DFT results

| crystal | symmetry | system | experiment | functional | remark | calculated widest gap near the Fermi level [eV] | calculated gap between filled and empty levels [eV] |
|---|---|---|---|---|---|---|---|
| Mg₂Cd₂Se₃Te | Cm, No. 8 | neutral Cd self-interstitial, supercell size: 32 atoms | - | HSE06 | - | 1.119 | 0.927 |
| ScSbTe₃ | Pnma, No. 62 | - | - | DD-RSH-CAM | - | 1.140 | 1.140 |
| spinel ZnGa2O4 | Fd-3m | - | - | DD-RSH-CAM | - | 6.058 | 6.058 |
| hexagonal lanthanum tribromide | P6₃/m, No. 176 | O incorporated on the Br sublattice, with 8.33% oxygen | undoped LaBr3 (P63/m): optical gap = 5.4 eV (10 K, synchrotron luminescence excitation spectra) | GW (G₀W₀@r2SCAN) | doubtful: the cells may differ in a second way, such as a distortion that only some of them made, so their differences needn't come from the stated change | 3.598 | 3.300 |
| Cs₂MnSe₂ | Ibam, No. 72 | neutral Se self-interstitial, supercell size: 30 atoms | - | LDA | not the ground state | 1.075 | 1.075 |
| In₄Al₂P₃As₃ | Pmm2, No. 25 | - | - | PBEsol | - | 0.636 | 0.636 |
| Cu₂HgSiS₂Te₂ | C2, No. 5 | Br incorporated on the S sublattice, substitution level 1/8 | - | r2SCAN+SOC | - | 0.264 | 0.000 |
| LiSr₃TaO₆ | R3̄c, No. 167 | - | - | r2SCAN | - | 4.342 | 4.342 |